Measurements on ZnGa2O4 (Fd-3m) find an electronic permittivity of 3.78 (single crystal, infrared ellipsometry). HSEsol gives spinel ZnGa2O4 in Fd-3m an optical dielectric constant of 3.65.
r2SCAN meta-GGA predicts that Ba2TbNbO6 in I4/m (crystal structure from r2SCAN with D4 dispersion) has an optical dielectric constant of 4.47.
revPBE gives MgTe2O5 in Pbcn an optical dielectric constant of 4.26.
DFT-LDA predicts that α-Bi2Mo3O12 has an optical dielectric constant of 6.04.
HSEsol gives olivine LiMgPO4 an optical dielectric constant of 2.56.
In the lab, BiTeI (P3m1) shows an electronic permittivity of 19 (in the basal plane). HSEsol gives BiTeI in P3m1 an optical dielectric constant of 10.6.
Experiment gives SiC (F-43m) an electronic permittivity of 6.52 (3C, 300 K). DFT (PBEsol) predicts that 3C-SiC has an optical dielectric constant of 7.06.
PBE+D3 predicts that ilmenite NiTiO3 (remark: D3 may have made this false) has an optical dielectric constant of 8.77.